DFT results

- Li$_{2}$In$_{2}$GeSe$_{6}$ (Cc, monoclinic): DFT-r2SCAN volume 26.5 Å3/atom [measured: volume 25.68 Å³/atom (296 K, diffraction)]
- α-Fe2O3 (R-3c): vdW-DF-cx volume 9.7 Å3/atom [measured: volume 10.06 Å³/atom (diffraction)]
- Hf$_{5}$Sn$_{3}$ (P6$_{3}$/mcm, hexagonal): DFT-HSE06 volume 21.7 Å3/atom [measured: volume 22.19 Å³/atom (diffraction)]
- Ba$_{2}$B$_{6}$O$_{9}$(OH)$_{4}$ (P2$_{1}$, monoclinic): rVV10 volume 10.1 Å3/atom [measured: volume 9.86 Å³/atom (296 K, diffraction)]
- RbCoF3 (Pm-3m): LAK volume 14.1 Å3/atom
- rocksalt cerium monosulfide: SCAN volume 24.1 Å3/atom [measured: volume 24.11 Å³/atom (diffraction)]
- LaSbS2Br2 (P21/c): optB88-vdW volume 28.4 Å3/atom [measured: volume 28.48 Å³/atom (diffraction)]
- magnesium tantalate (P4$_{2}$/mnm, tetragonal): RPBE volume 12.0 Å3/atom [measured: volume 11.38 Å³/atom (diffraction)]
- NaB$_{15}$ (Imma, orthorhombic): r2SCAN+D4 volume 7.8 Å3/atom [measured: volume 7.92 Å³/atom (diffraction)]
- HfAu3 (Pmmn): vdW-DF-cx volume 17.6 Å3/atom
- cadmium tetraphosphide (P2$_{1}$/c, monoclinic): HSEsol volume 20.0 Å3/atom [measured: volume 20.67 Å³/atom (diffraction)]
- B2 zirconium cobalt: RPBE volume 16.8 Å3/atom [measured: volume 16.09 Å³/atom (diffraction)]
- cubic magnesium silicide: vdW-DF-cx volume 21.3 Å3/atom [measured: volume 21.34 Å³/atom (diffraction)]
- Mn$_{3}$Ta$_{2}$O$_{8}$ (I4$_{1}$/a, tetragonal): r2SCANh volume 11.9 Å3/atom [measured: volume 11.81 Å³/atom (100 K, diffraction)]
- Os2Si3 (Pbcn): DFT-r2SCAN volume 14.0 Å3/atom [measured: volume 13.74 Å³/atom (diffraction)]
- β-selenium tetrachloride: B3LYP (remark: it relaxed far from the starting structure) volume 92.8 Å3/atom [measured: volume 27.18 Å³/atom (diffraction)]
- spinel iron chromium sulfide (Fd$\bar{3}$m, cubic): vdW-DF-cx volume 16.7 Å3/atom [measured: volume 17.83 Å³/atom (diffraction)]
- trimanganese silicide (Fm$\bar{3}$m, cubic): AM05 volume 10.6 Å3/atom [measured: volume 11.67 Å³/atom (diffraction)]
- Li3NiCoMnO6 (C2): BLYP volume 8.8 Å3/atom
- hexagonal germania: DFT-r2SCAN volume 13.6 Å3/atom [measured: volume 13.54 Å³/atom (298 K, diffraction)]
- wurtzite magnesium telluride: MS2 volume 33.7 Å3/atom [measured: volume 33.00 Å³/atom (diffraction)]
- tetragonal thallium monosulfide (I4/mcm, tetragonal): HSE06+D3 volume 24.9 Å3/atom [measured: volume 25.76 Å³/atom (diffraction)]
- CsCl-type PdAl: r2SCAN+D3 volume 14.0 Å3/atom
- rocksalt cesium fluoride: PET-OMATPES (a learned potential that was trained on r2SCAN), at its own relaxed structure and not DFT's volume 27.2 Å3/atom [measured: volume 27.11 Å³/atom (diffraction)]